Calculated properties

Au1 Ca2 N1 Rh1 [#123]
functional: r2SCAN meta-GGA
ρλ product along [001]: 6.476 10⁻¹⁶ Ω m²

In3 Ti4 [#191]
functional: r2SCAN meta-GGA
remark: without LO-TO splitting
highest optical phonon frequency at Γ: 289 1/cm

Cs1 F6 Rb1 Se1 [#156]
functional: PET-MAD-S 1.6 (machine-learned potential)
bulk modulus B: 27 GPa

YScO2S [P4mm]
functional: TASK
remark: doubtful
hole effective mass (harmonic mean over directions): 0.989 m_e

Fe3 V1 [#221]
functional: WC
remark: doubtful
average DOS within approximately ±0.2 eV of the Fermi level: 1.232 states/eV per atom
average Fermi velocity: 2.818 10⁵ m/s
spin polarization ratio near the Fermi energy: -23.33 %
largest local spin magnetic moment μ_spin: 1.556 μ_B

F3 O3 Rb3 W1 [#146]
functional: CHGNet 0.3.0 (machine-learned potential)
volume per atom: 20 A^3/atom

CaRh3Sn2 [P6mm]
functional: PET-OMat-S (machine-learned potential)
volume per atom: 21 A^3/atom

C1 Co2 Cu1 Sc1 [#123]
functional: SevenNet-l3i5 (machine-learned potential)
volume per atom: 11 A^3/atom

Mg3Pt2Au [P4/mmm], +0.75% biaxial strain in the (110) plane
functional: DFT-LDA
average DOS within approximately ±0.2 eV of the Fermi level: 0.250 states/eV per atom

hexagonal MnCoGe, [11-20] axis strained uniaxially by -1.5%
functional: r2SCAN meta-GGA
volume per atom: 13 A^3/atom

Al1 Bi1 O3 [#99], P = 20 GPa
functional: HSE06 hybrid DFT
volume per atom: 10 A^3/atom

wurtzite InP
functional: Vashishta (force field)
remark: without LO-TO splitting
highest optical phonon frequency at Γ: 358 1/cm
measured: InP (zinc blende, F-43m): highest zone-centre phonon = 305 cm⁻¹ (single crystal, 300 K, Raman scattering)